BeZnCdTe3 (Cc) by LDA -> electron effective mass 0.12 electron masses
TaNb2Pt3Al6 (Cmmm) by MS2 -> density of states within about 0.4 eV of the Fermi level 0.441 states/eV per atom
Sr₂SeI₂ (P-3m1) by LDA (remark: without LO-TO splitting) -> highest zone-center phonon 169 cm⁻¹
trichromium silicide (Cr₃Si) (Pm-3n) by r²SCAN -> volume 11.2 Å³ per atom; vs experiment: volume 11.81 Å³/atom (diffraction)
lutetium sulfide (Lu₂S₃) (P2₁/m) by PET-MAD-S 1.6 (machine-learned potential) -> volume 24.2 Å³ per atom
Ir₃Cu (P4/mmm) by LDA -> volume 13.2 Å³ per atom
MoFe₃Si₂ (P4/mmm), uniaxial strain ε = +0.8% along [001] by r²SCAN -> volume 11.0 Å³ per atom
TaCr₇ (I4/mmm) by AM05 -> volume 11.9 Å³ per atom
AgCdAlS3 (Cm) by HSE -> volume 22.8 Å³ per atom
rutile tin dioxide, under biaxial strain of +2% in the (100) plane by rigid-ion Morse (force field) (remark: without LO-TO splitting) -> highest zone-center phonon 839 cm⁻¹; vs experiment: unstrained SnO2 (rutile, P42/mnm): highest zone-centre phonon 782 cm⁻¹ (single crystal, B2g)
PbSi7C8 (R3m) by mTASK -> electron effective mass 0.50 electron masses
Ge₂Nb₂O₇ (C2/m) by LAK (remark: doubtful: it includes the strain energy of another functional's geometry) -> formation energy -2.30 eV per atom
LaNiCuZn (R3m) by r²SCAN -> volume 18.6 Å³ per atom
BaAl2S4 (I422) by optB88-vdW -> lowest optical phonon at the zone centre (negative if imaginary) 36.60 cm⁻¹
ScSb2Se2S2Br (C2/m), +2% uniaxial strain along [010] by r2SCAN+D3(BJ) -> energy relative to the unstrained cell 2.493 meV/atom, uniaxial stress, positive in tension 1.596 GPa
zinc molybdate (ZnMoO₄) (C2/c) by PET-OMat-S (machine-learned potential) (remark: without LO-TO splitting) -> highest zone-center phonon 814 cm⁻¹; vs experiment: ZnMoO4 (P2/c): highest zone-centre phonon 878 cm⁻¹ (powder, FT-Raman)
LiScAuAl (F-43m) by MACE-MPA-0 (machine-learned potential) -> longitudinal speed of sound in a polycrystal 4.714 km/s, transverse speed of sound in a polycrystal 2.657 km/s, elastic Debye temperature 343.6 K
L-Mg₂NF, at a pressure of 10 GPa by r²SCAN -> lowest optical phonon at the zone centre (negative if imaginary) 120.5 cm⁻¹, mean lattice thermal conductivity at 300 K 20.69 W/(m K), lattice thermal conductivity across the c axis at 300 K 23.93 W/(m K), lattice thermal conductivity along the c axis at 300 K 14.22 W/(m K), mean lattice thermal conductivity at 300 K with a single isotope of each element 21.28 W/(m K)
BeCdGeS₃O (P1), (010) biaxial strain, ε∥ = +2%, ε⊥ = 0 by mBJ -> calculated smallest direct gap 3.241 eV
BaZnOSe (Cmcm) by GGA-PBEsol (remark: without LO-TO splitting) -> highest zone-center phonon 589 cm⁻¹
Co2Ag3 (R-3m) by HISS (remark: doubtful: it relaxed to a cell whose proportions differ from the given one's by over 8%) -> magnetic moment 0.77 μB per atom
VSSe (P3m1) by r2SCAN+D3(BJ)+SOC -> density of states within about 0.4 eV of the Fermi level 0.249 states/eV per atom, largest spin moment on one atom 1.066 μB, largest orbital moment on one atom, in size 0.009 μB
CsRbGeBr4 (I4mm), -2% biaxial strain in the (110) plane by r²SCAN -> strain normal to the (110) plane 1.712 %
SrTa2Si2C (P4/mmm) by HSE -> elastic constant C33 223.3 GPa, elastic constant C44 85.33 GPa, Poisson's ratio (Hill average) 0.278, longitudinal speed of sound in a polycrystal 5.551 km/s, transverse speed of sound in a polycrystal 3.078 km/s, elastic Debye temperature 391.4 K